Calculated properties

crystal & space group & case & functional & result & expt. \\
\hline
CdSc$_2$S$_4$ & P$\bar{4}$2m & lattice parameters set to CdAl$_2$S$_4$ values & HSE03 & theoretical smallest direct gap 3.001 eV & unstrained CdSc2S4 (spinel, Fd-3m): band gap = 2.3 eV \\
Na3LuBr6 & R3 & - & r²SCAN & theoretical smallest direct gap 5.256 eV & - \\
Mg$_2$SiO$_4$ & Fd$\bar{3}$m & uniaxially strained by +3% along [111] & GGA-PBEsol & theoretical smallest direct gap 4.663 eV & unstrained Mg2SiO4 (Pnma): optical gap = 8.4 eV (optical absorption and reflectivity) \\
zincblende ZnTe & - & shear strain of +1.5% between the [001] and [110] directions & HSE & theoretical smallest direct gap 2.194 eV & unstrained ZnTe (F-43m): band gap = 2.39 eV (2 K) \\
KCuAl2Se4 & I-4 & - & PBEsol+D3(BJ)+SOC & theoretical smallest direct gap 1.041 eV & - \\
NaBa2AgBr6 & R3 & at 2 GPa & DD-r2SCANH & theoretical smallest direct gap 5.550 eV & - \\
La$_2$TeSeH$_2$ & P$\bar{6}$m2 & lattice parameters set to Lu$_2$TeSeH$_2$ values & LDA & theoretical smallest direct gap 1.126 eV & - \\
K3In2Br5 & I4/mmm & +2.25% shear strain between [110] and [001] & HSE & theoretical smallest direct gap 2.517 eV; energy relative to the unstrained cell 0.249 meV/atom; shear stress 0.095 GPa & - \\
tetragonal BaO2 & I4/mmm & +0.75% uniaxial strain along [001] & r²SCAN & theoretical smallest direct gap 2.721 eV & - \\
MgCdZn$_3$O$_5$ & R3m & - & r²SCAN & theoretical smallest direct gap 0.966 eV & - \\
YScGe$_2$O$_7$ & C2 & - & r2SCANh & theoretical smallest direct gap 5.710 eV & - \\
Na4BaAs2 & R-3m & - & r²SCAN & theoretical smallest direct gap 1.161 eV & - \\
2H-SnS$_2$ & - & (10$\bar{1}$0) plane strained biaxially by -0.8% & HSE06+D3 & theoretical smallest direct gap 2.834 eV; energy relative to the unstrained cell 0.836 meV/atom; mean in-plane stress, positive in tension -0.642 GPa & unstrained SnS2 (CdI2 type (C6), P-3m1): smallest direct gap = 2.88 eV (direct transition, optical absorption) \\
ZnInAlSeTe3 & P1 & - & GGA-PBEsol & theoretical smallest direct gap 1.161 eV & - \\
ScAlPAs & Cm & - & HISS+SOC & theoretical smallest direct gap 2.518 eV & - \\
Pb5Se4Te & R-3m & - & HSE & theoretical smallest direct gap 0.857 eV & - \\